Calculated properties

At the GGA-PBEsol level, CuNbTi2 (space group Fm-3m, #225) shows a ΔE_f of 0.00 eV/atom.

At the HSE06+D3(BJ) level, AlGaS3 (space group Cmc21, #36) shows a volume per atom of 18.8 Å³/atom.

At the r2SCAN+rVV10 level, MoWSnSe6 (space group Cm, #8) (remark: without LO-TO splitting) shows a maximum zone-center phonon frequency (no LO-TO splitting) of 314 cm-1.

At the r²SCAN level, BeGeP2 (space group I-42d, #122) shows a C44 of 84.92 GPa, a Γ-point frequency of the computational cell's topmost phonon branch of 598.3 cm-1, a ν (Hill average) of 0.191, a speed of sound (longitudinal, polycrystalline) of 7.370 km s⁻¹, an aggregate shear-wave velocity V_S of 4.554 km s⁻¹ and a Debye temperature from elastic constants of 576.4 K.

At the HSE level, TaHf2YO8 (space group I-4m2, #119) (remark: doubtful: it includes the strain energy of another functional's geometry) shows a ΔE_f of -3.19 eV/atom.

According to HSE, MoLuO4Br (space group P-1, #2) (-1.6% axial strain in the [001] direction) has a calculated E_g^dir of 3.250 eV, a total energy per atom referenced to zero strain of 1.404 meV per atom and a uniaxial stress σ (positive in tension) of -1.620 GPa.

According to DD-r2SCANH, GeBi4Te7 (space group P-3m1, #164) (-0.8% axial strain in the [11-20] direction) has a calculated bandgap energy of 0.91 eV. Measurements on unstrained GeBi4Te7 (P-3m1) find a band gap of 0.21 eV (electrical resistivity).

At the N12 level, AgAuCl6 (space group R-3, #148) shows a lowest optical phonon frequency at Γ (imaginary shown as negative) of 63.72 cm-1.

According to HSE, PdAgNb4 (space group Cmmm, #65) has a calculated bandgap energy of 0.00 eV.

At the HISS level, AlAgTi6 (space group P-6m2, #187) shows a calculated bandgap energy of 0.00 eV.

At the rSCAN level, Sn2CdPb3Se6 (space group Amm2, #38) (remark: doubtful: it includes the strain energy of another functional's geometry) shows a ΔE_f of -0.56 eV/atom.

According to PBEsol+D3, cubic tin dioxide (space group Pa-3, #205) (+1% axial strain in the [111] direction) has a lowest optical phonon frequency at Γ (imaginary shown as negative) of 66.72 cm-1.

According to GFN1-xTB (tight binding), cubic boron phosphide (biaxial ε_∥ = -3%, (110) plane) has a volume per atom of 11.4 Å³/atom. In the lab, unstrained BP (F-43m) shows a volume of 11.77 Å³/atom (diffraction).

At the PET-OMAD-S (machine-learned potential) level, Al2Ga3P2Sb3 (space group R3m, #160) (biaxial ε_∥ = +0.5%, (0001) plane) shows a lowest optical phonon frequency at Γ (imaginary shown as negative) of 34.02 cm-1.

According to GGA-PBEsol, FeRbSe2 (space group C2/c, #15) (biaxial ε_∥ = +0.8%, (010) plane) has a Γ-point frequency of the computational cell's topmost phonon branch of 307.9 cm-1, a maximum atom-resolved spin moment of 2.773 μB, a total energy per atom referenced to zero strain of 0.619 meV per atom and an average in-plane stress (tensile positive) of 0.440 GPa. Measurements on unstrained FeRbSe2 (C2/c) find an ordered moment of 2.66 μB (powder, for Fe, neutron diffraction).

According to CHGNet 0.3.0 (machine-learned potential), calcium magnesium nitride (space group P-3m1, #164) (-1.5% axial strain in the [0001] direction) has a volume per atom of 13.4 Å³/atom.

According to PET-OMat-S (machine-learned potential), MgZr3Pt2PdAl2 (space group Amm2) has a G_VRH of 53.26 GPa, a Young's modulus E in the Hill approximation of 140.5 GPa, a ν (Hill average) of 0.319, a speed of sound (longitudinal, polycrystalline) of 4.841 km s⁻¹, an aggregate shear-wave velocity V_S of 2.496 km s⁻¹ and a Debye temperature from elastic constants of 315.7 K.

At the r2SCAN+D3(BJ) level, Ge4SF6 (space group R3, #146) (under 4.5 GPa pressure) (remark: without LO-TO splitting) shows a maximum zone-center phonon frequency (no LO-TO splitting) of 497 cm-1.

According to r²SCAN, Mg4CdO5 (space group I-4m2, #119) (+4.5% shear, axes [001] and [100]) (remark: without LO-TO splitting) has a maximum zone-center phonon frequency (no LO-TO splitting) of 658 cm-1.

According to GGA-PBEsol, Al4RhCu3 (space group Cmmm, #65) (remark: without LO-TO splitting) has a maximum zone-center phonon frequency (no LO-TO splitting) of 339 cm-1.

At the GGA-PBEsol level, Sc2NiSb (space group Amm2) shows a lowest optical phonon frequency at Γ (imaginary shown as negative) of 94.22 cm-1.

According to vdW-DF2, RuAl2 (space group I4/mmm) (-2.25% uniaxial strain along [110]) has a lowest optical phonon frequency at Γ (imaginary shown as negative) of 223.4 cm-1.

At the LDA level, Pd2WTi3 (space group Cmmm, #65) (under 3 GPa pressure) shows a DOS within ~0.2 eV of E_F of 0.904 states/eV per atom.

At the GGA-PBEsol level, Ru2TiHf (space group Fm-3m, #225) (biaxial ε_∥ = +1.2%, (001) plane) shows a volume per atom of 15.6 Å³/atom.

At the PET-OMAD-S (machine-learned potential) level, NbMo (space group Cmmm) shows an incompressibility of 202 GPa.

At the TPSSh level, LuInSi2O7 (space group C2) shows a calculated bandgap energy of 4.77 eV.

At the PBEsol+SOC level, NbSiBi (space group P4/nmm, #129) shows a DOS within ~0.2 eV of E_F of 0.297 states/eV per atom.

At the HSE level, AgKSe (space group P4/nmm, #129) shows a calculated E_g^dir of 1.368 eV.

According to r²SCAN, K3AgCl4 (space group Cmmm) (on the lattice of K3NaCl4) has a static k value of 10.8.

At the PET-OMAD-S (machine-learned potential) level, TaRb2SBr5 (space group I4mm, #107) shows a lowest optical phonon frequency at Γ (imaginary shown as negative) of 14.05 cm-1.

At the LDA level, Mn2Mg2SeTe3 (space group P-4m2, #115) (remark: not the ground state) shows a maximum atom-resolved spin moment of 4.747 μB.

At the GAM level, TlCdPSe (space group R3m, #160) shows a G_VRH of 19.41 GPa, a Young's modulus E in the Hill approximation of 49.76 GPa, a C11 of 69.42 GPa, a C12 of 24.53 GPa, a C13 of 20.16 GPa and a C33 of 74.12 GPa.